Sr7In3O2 in Cmmm
functional: MACE-MPA-0 (machine-learned potential)
compression modulus: 36 GPa

PbGe7SeTe7 in Cm, under uniaxial strain of -4.5% in the [100] direction
functional: r2SCAN meta-GGA
d_max from Pb to its first coordination shell: 3.438 Å
average transverse strain: 2.866 %

Nb3Au in Pm-3n, ε_biax = -3.6% in the (001) plane
functional: PBEsol+DMFT
computed energy gap: 0.00 eV
measured: unstrained Nb3Au (Pm-3n): band gap 0 eV (a metal, no gap)

CrCo3S4 in P-43m
functional: DFT (PBEsol)
average volume per atom: 16.0 A^3/atom